Computed values

ZnGaNO (010) in Pmc2_1, film thickness 16.7 Å / HSE12s / EA 3.97 eV
MgV2O5 in Cmcm / PBEsol (remark: doubtful) / hole effective mass (harmonic mean over directions) 4.799 mₑ
MgLa2ZrO6 in P21/c, (010) surface, 11.5 Å film / PBEsol / IP 5.58 eV
TiRh4Al5 in P4/mmm / PBEsol / density of states within about 0.2 eV of the Fermi energy 0.338 states/eV per atom / VRH shear modulus G 98.06 GPa / modulus of elasticity (Hill average) 249.1 GPa / elastic modulus C11 316.7 GPa / elastic modulus C12 111.0 GPa / elastic modulus C13 136.3 GPa
GeCu2O4 in Fddd, vanadium-for-Cu substitution, 1 of 8 replaced / r2SCAN / cell parameter a 7.992 angstrom / b-axis lattice constant 7.981 angstrom / cell length c 9.264 angstrom / mean dopant–neighbour distance over the 4 closest atoms 1.976 angstrom / volume change per atom -2.679 %
CaNiSi2 in Cmcm / r2SCAN / E_form -0.61 eV per atom
SnTiO3 in P21/m, (010) surface, 7.5 Å film / r2SCAN / IP 6.14 eV
ZrCuSiAs-type LaZnAsO, Sb_As center, 25% Sb-doped / HSE06 / cell parameter a 4.131 angstrom / cell length c 9.265 angstrom / mean dopant–neighbour distance over the 4 closest atoms 2.705 angstrom / volume change per atom 3.293 %
Hf3Ta2Ga3 in P-31m, neutral V_Ga center, 48-atom supercell, elemental reference states / HSE06 (remark: doubtful: it includes the strain energy of another functional's geometry) / formation energy E_f 3.98 eV
RhSn2 (101) in I4/mcm, film thickness 8.5 Å / LDA (remark: doubtful: it includes the strain energy of another functional's geometry) / E_surf 1.15 J/m²
La6RhZn2 in P-62m, neutral Rh_i center, 27-atom supercell, elemental reference states / HSE06 (remark: doubtful: it includes the strain energy of another functional's geometry) / formation energy E_f -1.53 eV
HfPdCuIn in F-43m, Ni_Pd center, 1 of 8 replaced / PBEsol / density of states within about 0.4 eV of the Fermi energy 0.397 states/eV per atom
Ag3CuAl2 (110) in P4mm, film thickness 4.3 Å / GAM (remark: doubtful: it includes the strain energy of another functional's geometry) / E_surf 1.16 J/m²
Ta3WS7Se in Cm, I_S center (site 6 of 7), 1 of 21 replaced / rev-vdW-DF2 (remark: doubtful: it includes the strain energy of another functional's geometry) / substitution energy 0.70 eV
AuCrTe2 in R-3m, (11-20) surface, 5.9 Å film / HSE06 / work function Φ 5.23 eV
Y8As4P3S in R-3m, Se substituting for P, 1 in 6 / PBEsol / substitution energy -0.70 eV
Al4NP3 (11-20) in R3m, film thickness 7.4 Å / PBEsol / calculated lowest direct band-gap energy E_dir 1.698 eV
CdZn2S3 in R3m, neutral S_i center, simulation box of 24 atoms / GW (G0W0@PBEsol) / calculated maximum gap around the Fermi energy 2.101 eV / calculated energy gap between occupied and unoccupied states 2.101 eV
β-GaSe in P63/mmc / HISS / calculated maximum gap around the Fermi energy 2.200 eV / calculated energy gap between occupied and unoccupied states 2.200 eV [lab value: band gap = 2.0 eV]
AsOF in P2_1, neutral V_As center, 36-atom supercell, elemental reference states / MACE-MPA-0+D3(BJ) (machine-learned potential) / formation energy E_f 4.94 eV
TeAsI in P2_1/m, 2D slab, 1L / rMS-RPBEl (remark: doubtful: it includes the strain energy of another functional's geometry) / E_form -0.12 eV per atom
ScPd7P2 in I4/mmm / HSE06 / density of states within about 0.4 eV of the Fermi energy 0.290 states/eV per atom
Mg3La4 in Cmmm, neutral V_Mg center (site 1 of 2), simulation box of 28 atoms / r2SCAN+SOC / density of states within about 0.4 eV of the Fermi energy 1.270 states/eV per atom
Ti6ZnBi in P-6m2, Sb substituting for Bi, 1 in 6 / N12 (remark: doubtful: the average over energy may be far from the value at the Fermi level itself, and can even change the other way) / density of states within about 0.4 eV of the Fermi energy 1.301 states/eV per atom
NiNbGe2 in P4/nmm, neutral Ni_i center, simulation box of 32 atoms / r2SCAN / density of states within about 0.4 eV of the Fermi energy 0.475 states/eV per atom / spin polarization P close to the Fermi level -24.48 % / highest spin magnetic moment among all atomic sites 0.436 μ_B
chalcopyrite AgInSe2 in I-42d, Ir substituting for Ag, 1 in 8 / PBEsol (remark: doubtful: it includes the strain energy of another functional's geometry) / substitution energy 2.50 eV
La2AgCu (100) in Pmn2_1, film thickness 4.7 Å / HSE06 / calculated E_gap 0.00 eV
Mg3TiNi4 (110) in P4/mmm, film thickness 10.5 Å / HSE06 / calculated E_gap 0.00 eV
Sr2AuBi in P4/mmm, neutral V_Sr center, simulation box of 32 atoms / r2SCAN / density of states within about 0.4 eV of the Fermi energy 0.313 states/eV per atom
La2FeZnO6 in R-3, Ti substituting for La, 1 in 8 / HSE06 (remark: doubtful: it includes the strain energy of another functional's geometry) / substitution energy -0.18 eV
Ba8RhPt3 in R-3m, neutral Ba vacancy (next to 2 Pt and 1 Rh), 24-atom cell / r2SCAN / average outward displacement of the defect's nearest neighbors 0.146 angstrom / maximum change in position of a host atom 0.389 angstrom
CsSmS2 in R-3m / PBEsol / cell parameter a 4.155 angstrom / cell length c 23.62 angstrom / ρ 4.902 g/cm³ / mean distance to the closest neighbouring atom 2.964 angstrom / minimum nearest-neighbour distance 2.797 angstrom [lab value: a = 4.161, c = 24.072 Å]